Calculated properties

compound; space group; case; method; remark; result; experiment
Gd3La3Ga2O10; Fmm2; -; MACE-MPA-0 (machine-learned potential); -; cell volume per atom 15.5 Å³/atom; -
ZnAl6SnN8; Pm; -; PBE; -; theoretical electronic band gap 2.24 eV; -
SrBiSbO6; P312; at 20 GPa; PBE; -; conduction-band effective mass 0.42 m₀; -
Li2Cl3; R-3c; in the Ag2Cl3 lattice; LDA; -; electronic density of states near the Fermi level (within about 0.2 eV) 1.389 states/eV per atom; -
PtAgCu2; P2/m; +2% (001) biaxial strain, out-of-plane dimension fixed; SevenNet-0 (machine-learned potential); -; "strain energy 11.93 meV per atom; average of the two in-plane principal stresses (tension taken as positive) 6.138 GPa"; -
VWN2; Imm2; biaxial ε∥ = -1%, (010) plane; PET-OMAD-S (machine-learned potential); -; cell volume per atom 9.1 Å³/atom; -
CaF2-type CoSi2; -; at 4 GPa; PBEsol; -; "ρ 5.200 g/cm^3; avg. NN distance rNN 2.285 Å; shortest interatomic distance involving Co 2.285 Å"; CoSi2 (cubic, Fm-3m) at ambient pressure: density = 5 g/cm³
ZrV2TaSi8; C222; -; PBE; -; electronic density of states near the Fermi level (within about 0.4 eV) 0.382 states/eV per atom; -
Sn2GeSiO6; R3; -; MACE-MPA-0 (machine-learned potential); -; K0 49 GPa; -
Mg2HgIn2Bi; Pm; -; MACE-MPA-0 (machine-learned potential); -; "G_Hill 5.67 GPa; E_Hill 16.12 GPa; ν_VRH 0.422; polycrystalline longitudinal sound velocity 2.380 km s⁻¹; isotropic aggregate VS 0.875 km s⁻¹; Debye characteristic temperature from elastic data 100.2 K"; -
YNi2Al3; P6/mmm; -3% biaxial strain in the (11-20) plane; PBEsol; -; cell volume per atom 14.9 Å³/atom; -
WMoCuAl5; P4/mmm; biaxial ε∥ = +1.6%, (001) plane; PBE; doubtful; (001) out-of-plane strain -0.727 %; -
Ba2ZrNbO6; Fm-3m; -; AM05; -; electronic density of states near the Fermi level (within about 0.2 eV) 0.218 states/eV per atom; -
cubic perovskite SrTiO3; -; -; LDA; -; cell volume per atom 11.5 Å³/atom; volume = 11.85 Å³/atom (diffraction)
BiScO3; Pm-3m; at 5 GPa; PBEsol; -; relative enthalpy ΔH vs. the R3c polymorph 306.0 meV per atom; -
TiZrGe; Cmcm; -; PBEsol; -; "a-axis length 3.828 Å; b-axis length 10.02 Å; c 5.589 Å; ρ 6.558 g/cm^3; avg. NN distance rNN 2.656 Å; minimum first-shell coordination distance d_min of Ti 2.614 Å"; -
Li8HfO6; R-3; -1% biaxial strain in the (0001) plane; PBE; -; cell volume per atom 8.9 Å³/atom; -
Sn3SSeTe; P3m1; on the lattice of Pb3SSeTe; SevenNet-l3i5 (machine-learned potential); -; K0 22 GPa; -
MnRu2O4; I41/amd; -; PBE+U; -; "a-axis length 6.482 Å; c 7.465 Å"; -
Hf2S3O; P21; biaxial ε∥ = -2.4%, (001) plane; PBE; -; "longest O–X distance (X = first-shell neighbor) 2.110 Å; (001) out-of-plane strain 1.956 %"; -
RhPt; R-3m; biaxial ε∥ = -4.5%, (10-10) plane; LAK; -; theoretical electronic band gap 0.00 eV; -
ZrWSe2S2; P3m1; -; LDA; doubtful: it includes the strain energy of another functional's geometry; enthalpy of formation -1.01 eV per atom; -
Cr3Ir; Pm-3n; uniaxial [110] strain of -0.8%; PET-OMAD-S (machine-learned potential); -; "strain energy 0.574 meV per atom; σ (uniaxial, tension positive) -1.899 GPa"; -
Lu3ScN; Pm-3m; at 1.5 GPa; PBEsol; -; "a-axis length 4.675 Å; ρ 9.489 g/cm^3; avg. NN distance rNN 2.531 Å; Lu-site bond length averaged over the 2 nearest neighbours 2.337 Å"; -
TiSi2O6; C222; biaxial ε∥ = -3%, (001) plane; PET-OMAD-S (machine-learned potential); -; cell volume per atom 15.3 Å³/atom; -
CoZnO2; Cm; biaxial ε∥ = -2%, (001) plane; PBEsol; -; "a-axis length 11.63 Å; b-axis length 3.143 Å; c 7.744 Å; ρ 5.683 g/cm^3; avg. NN distance rNN 1.943 Å; minimum first-shell coordination distance d_min of O 1.928 Å"; -
InPbSi; P63/mmc; at 1 GPa; LDA; -; electronic density of states near the Fermi level (within about 0.2 eV) 0.394 states/eV per atom; -
Cu7GeSi; P3m1; -; PET-OMat-S (machine-learned potential); -; cell volume per atom 12.4 Å³/atom; -
Zr2Hf3N5; I4/mmm; -; PET-OMat-S (machine-learned potential); -; cell volume per atom 11.8 Å³/atom; -
TiCoSi; Pnma; uniaxial [010] strain of -1.5%; PET-MAD-S 1.6 (machine-learned potential); -; "strain energy 1.366 meV per atom; σ (uniaxial, tension positive) -2.298 GPa"; -
Ti2Te3; P-31c; +0.8% uniaxial strain along [0001]; LDA; -; electronic density of states near the Fermi level (within about 0.4 eV) 0.831 states/eV per atom; -
Si3C5; P-43m; -; PBE; -; "G_Hill 216.7 GPa; E_Hill 498.9 GPa; second-order elastic constant C11 454.6 GPa; second-order elastic constant C12 129.9 GPa; second-order elastic constant C44 262.9 GPa"; -